First-principles data

[r2SCAN+rVV10] yttrium hypocarbide electride (space group R-3m): zero-point volume expansion = 0.41 % of volume, 300 K volume = 23.13 Å³/atom, mass density at 300 K = 4.54 g cm⁻³, static bulk modulus = 65 GPa, bulk modulus B at 0 K = 64 GPa, bulk modulus B at 300 K = 63 GPa; vs experiment: volume = 22.71 Å³/atom (diffraction)
[HSE06 with spin–orbit coupling] monoclinic CuCdAlS3 (space group Cm), n-type carriers: thermoelectric power (TEP) at 600 K with doping of 1e+18 per cubic centimetre = -393 μV K⁻¹, thermoelectric power (TEP) at 600 K with doping of 1e+19 per cubic centimetre = -204 μV K⁻¹, thermoelectric power (TEP) at 600 K with doping of 1e+20 per cubic centimetre = -67 μV K⁻¹